Simulation summary

crystal  space group  system  theory  remark  atomic volume [Å3/atom]  measured
OsZn$_4$N$_4$  P-43m  -  DFT-PBEsol  -  12.5  -
AlInCu  Amm2  -  CHGNet 0.3.0 (machine-learned potential)  doubtful: it relaxed to a cell whose proportions differ from the given one's by over 8%  17.6  -
Ga$_5$InP$_6$  Cm  -  PET-OMat-S+D3(BJ) (machine-learned potential)  -  21.0  -
AgNa$_2$I$_3$  P-3m1  -  DFT (LDA)  -  29.0  -
Ni$_4$Ru$_4$Ge$_3$Si$_5$  Pm  -  DFT (r2SCAN)  -  13.2  -
Nb$_2$SnPbO$_6$  P4/mmm  -  DFT (LDA)  -  12.9  -
VAgSi$_2$O$_6$  C2/c  -  PBE+U  -  11.6  -
ordered Ga$_{0.5}$Al$_{0.5}$P  P2/m  -  PET-OMat-S (machine-learned potential)  -  21.3  -
ordered Ge$_{0.25}$Si$_{0.75}$O$_2$  C2/m  under uniaxial strain of +1% in the [001] direction  PET-MAD-S 1.6 (machine-learned potential)  -  8.2  -
TiHfSrBaO$_6$  F-43m  -  DFT-PBEsol  -  13.1  -
PdPtSi  F-43m  under uniaxial strain of -3% in the [001] direction  DFT (r2SCAN)  -  15.3  -
neodymium chromium carbide NdCr4C  Cmmm, No. 65  -  DFT-PBE  -  13.7  -
wurtzite lithium chloride  -  at 2 gigapascals  DFT (LDA)  -  18.0  LiCl (Fm-3m) at ambient pressure: volume 17.00 Å³/atom (diffraction)
HgNa$_2$Cl$_3$  P-3m1  -  DFT-PBEsol  -  23.5  -
Ti$_2$ZrNb$_2$N$_5$  Cm  -  PET-OMat-S (machine-learned potential)  -  10.7  -
Zn$_3$PtSiS$_2$  R-3m  -  DFT-PBEsol  -  16.8  -
NbW$_2$TiS$_8$  P3m1  -2% biaxial strain parallel to (0001)  PBE+D3(BJ)  -  17.3  -
ordered Ta$_{0.5}$Nb$_{0.5}$N  Ama2  +0.8% biaxial strain parallel to (100)  DFT-PBE  -  11.1  -
C15 Co$_2$Hf  Fd-3m  under uniaxial strain of +3% in the [001] direction  PET-OMat-S (machine-learned potential)  -  13.6  unstrained Co2Hf (Fd-3m): volume 13.68 Å³/atom (diffraction)
Al2B4N5P  Amm2  -  PET-MAD-S 1.6+D3(BJ) (machine-learned potential)  -  12.7  -
AlGa$_5$N$_6$  Cm  +3% biaxial strain parallel to (100)  RPBE  -  12.4  -
Hg2TeS  P4/mmm  -  DFT-PBEsol  -  24.0  -
SiC  Amm2  +1% biaxial strain in the (001) plane  DFT-PBEsol  -  11.0  unstrained SiC (27-layer polytype, R3m): volume 10.34 Å³/atom (diffraction)
InSc$_4$YN$_6$  Cm  -  PET-OMAD-S (machine-learned potential)  -  11.9  -